## SnZnAgZr (space group No. 47), Cd replacing Sn, site fraction 1/8
DFT-HSE06 results
substitution energy: 0.79 eV

## Sn3RuLa (space group No. 107)
PET-OMat-S (machine-learned potential) results
volume: 25.7 A^3/atom
experiment: Sn3RuLa (Pm-3n): volume 23.34 Å³/atom (diffraction)

## Cu2Pd6B (space group No. 225), Ni replacing Pd, site fraction 1/24
MACE-MPA-0 (machine-learned potential) results
substitution energy: 0.39 eV

## Ag2SrLi2P2 (10-11) surface (space group No. 166), film thickness 3.7 Å
DFT-HSE06 results
theoretical E_g^dir: 0.640 eV